First-principles data

r²SCAN predicts that LaMnSi2 (Cmcm) has a largest atomic moment of 3.50 μB, a magnetisation of 0.00 T, a size of the spin polarisation at Fermi level of 0.0 % and a lead of parallel spins over the best other order of -80.9 meV per magnetic atom. In experiments on it, the ordered moment is 2.07 μB (for Mn, give or take 0.19, at 2 K, by neutron diffraction, on a powder) and the net moment is 0.45 μB/atom (extrapolated to infinite field, at 4.2 K, by magnetic measurements, on a polycrystal).